First-principles data

Task: estimate the revTPSS result for LaNi$_3$B$_4$O$_{12}$ [R32].
Answer: net magnetic moment 0.15 μB per atom

Task: estimate the PW91+U result for TiSiO4 [Cmmm].
Answer: hole mass (harmonic mean over directions) 1.708 m_e, shear modulus (Hill average) 144.8 GPa and Young's modulus (Hill average) 361.5 GPa

Q: What does PBE give for Si$_3$Ge$_2$Sn [Imm2] (+1% biaxial strain parallel to (001), zero out-of-plane strain)?
A: The energy relative to the unstrained cell is 2.160 meV/atom and the mean in-plane stress, positive in tension is 1.507 GPa.

Q: What does LDA give for Pt8GeSi3 [P2/m]?
A: The density of states within about 0.4 eV of the Fermi level is 0.261 states/eV per atom.

Q: What does HSE06@PBE give for AlAsS$_2$Se$_2$ [P-4] (+2% [110] uniaxial strain)?
A: The theoretical band gap is 1.96 eV.

Task: estimate the PBEsol result for SnSi$_2$Ge$_3$ [Imm2] (-1% [010] uniaxial strain).
Answer: longest distance from Sn to its first shell of neighbours 2.632 Å and mean transverse strain 0.211 %

Task: estimate the optB86b-vdW result for AgZn [Pm-3m] (on the lattice of MnZn) (remark: without LO-TO splitting).
Answer: highest zone-center phonon frequency 236 cm⁻¹

Q: What does SevenNet-0 (machine-learned potential) give for TaFe$_2$ [Fd-3m]?
A: The longitudinal speed of sound in a polycrystal is 4.227 km/s, the transverse speed of sound in a polycrystal is 1.965 km/s and the elastic Debye temperature is 280.1 K.

Task: estimate the PBEsol result for Tl$_5$Ga$_3$ [C2/m].
Answer: volume 24.6 Å³ per atom

Task: estimate the PBEsol+D3(BJ) result for SnCdTe$_2$ [P4/mmm] (remark: without LO-TO splitting).
Answer: highest zone-center phonon frequency 123 cm⁻¹

Task: estimate the rSCAN result for rhombohedral RbGeI$_3$ (biaxial ε$_∥$ = -1.5%, (10-10) plane) (remark: doubtful: the k-mesh, or the interpolation on it, may be too coarse).
Answer: hole mass (harmonic mean over directions) 0.148 m_e and energy relative to the unstrained cell -11.28 meV/atom

Task: estimate the PBE result for NbAs [I4$_1$md] (using the NbP cell parameters) (remark: doubtful).
Answer: elastic constant C44 68.88 GPa, Poisson's ratio (Hill average) 0.338, longitudinal speed of sound in a polycrystal 6.481 km/s, transverse speed of sound in a polycrystal 3.204 km/s and elastic Debye temperature 424.8 K
Experiment gives unstrained NbAs (Weyl semimetal phase, I41md) a Debye temperature of 450 K (single crystal, calorimetric, thermal relaxation calorimetry).

Q: What does PBE+D3(BJ) give for Al$_2$PCl$_2$Br [P2/m]?
A: The mean distance from the Al site to its first shell of neighbours is 2.442 Å.

Q: What does PBE give for Sn$_3$GeSi$_2$N$_8$ [Pm] (biaxial ε$_∥$ = +1%, (100) plane)?
A: The mean electron effective mass is 0.22 electron masses.

Q: What does LDA give for CrMoC$_2$ [P4/mmm] (remark: doubtful: it includes the strain energy of another functional's geometry)?
A: The formation energy is 0.16 eV per atom.

Task: estimate the MACE-MPA-0 (machine-learned potential) result for SiO$_2$ [P6$_2$22].
Answer: energy relative to the P21 structure 11.43 meV/atom

Task: estimate the SevenNet-l3i5 (machine-learned potential) result for TiNbGa$_2$ [Pmmm] (biaxial ε$_∥$ = -2.25%, (001) plane) (remark: without LO-TO splitting).
Answer: highest zone-center phonon frequency 274 cm⁻¹

Task: estimate the MACE-MPA-0 (machine-learned potential) result for LiCaInF6 [P-31c].
Answer: volume 14.0 Å³ per atom

Task: estimate the TPSS result for Mg$_4$SeTe$_3$ [R3m].
Answer: mean electron effective mass 0.22 electron masses

Q: What does PBE+U give for Ba$_2$CuMnF$_9$ [P2$_1$]?
A: The lattice constant a is 5.655 Å, the lattice constant b is 7.716 Å, the lattice constant c is 9.288 Å and the β of the conventional cell is 91.90 °.

Q: What does MACE-MPA-0+D3(BJ) (machine-learned potential) give for GdGa$_3$O$_6$ [Cm] (+3.6% biaxial strain parallel to (001), zero out-of-plane strain)?
A: The energy relative to the unstrained cell is 27.11 meV/atom and the mean in-plane stress, positive in tension is 9.198 GPa.

Q: What does PBEsol give for Mg2Cu [Fddd] (-1% uniaxial strain along [010])?
A: The theoretical band gap is 0.00 eV.
As measured, unstrained Mg2Cu (Fddd) has a band gap of 0 eV (metallic, no gap).

Task: estimate the PBEsol result for LiCaGaAs$_2$ [P3m1].
Answer: lowest optical phonon at the zone centre (negative if imaginary) 82.19 cm⁻¹

Task: estimate the PBEsol result for RbOs$_2$O$_6$ [Fd-3m] (-1.5% [001] uniaxial strain).
Answer: density 7.191 g/cm³, mean distance to the nearest neighbour 2.040 Å, shortest distance from Os to its first shell of neighbours 1.906 Å, longest distance from Os to its first shell of neighbours 1.917 Å and mean transverse strain 0.443 %

Q: What does PBE give for VHfNbO$_6$ [Cm]?
A: The density is 6.167 g/cm³, the mean distance to the nearest neighbour is 1.987 Å, the lattice constant a is 14.64 Å, the lattice constant b is 3.142 Å, the lattice constant c is 4.900 Å and the β of the conventional cell is 90.79 °.

Q: What does PET-OMAD-S (machine-learned potential) give for GaAlNP [P3m1] (remark: without LO-TO splitting)?
A: The highest zone-center phonon frequency is 682 cm⁻¹.

Task: estimate the PBEsol result for In$_4$NSb$_3$ [Cm].
Answer: mean distance from the N site to its 4 nearest neighbours 2.275 Å

Task: estimate the PBEsol result for Ir4GeSi3 [R3].
Answer: formation energy -0.51 eV per atom

Q: What does HSE03 give for A-type Gd$_2$O$_3$?
A: The net magnetic moment is 2.80 μB per atom.

Q: What does PBEsol give for CsCl-type RhAl (remark: without LO-TO splitting)?
A: The highest zone-center phonon frequency is 290 cm⁻¹.

Task: estimate the PBEsol result for RuAl$_2$Co [Fm-3m].
Answer: mean Fermi velocity 4.766 10⁵ m/s

Task: estimate the PBEsol result for Zr$_2$SiN$_4$ [R3m] (using the Ge$_2$SiN$_4$ cell parameters).
Answer: mean distance to the nearest neighbour 1.788 Å and mean distance from the Zr site to its first shell of neighbours 2.020 Å